Simulation summary

crystal; symmetry; lab value; method; volume [Å³/atom]
GeN; #156; -; r2SCAN meta-GGA; 14.6
Sr₂Ti₆N₉; #162; -; r2SCAN meta-GGA; 11.8
FeAs3; P21/c; -; r2SCAN meta-GGA; 17.1
Mg; #187; Mg (P63/mmc): volume = 23.79 Å³/atom (diffraction); r2SCAN+rVV10; 23.6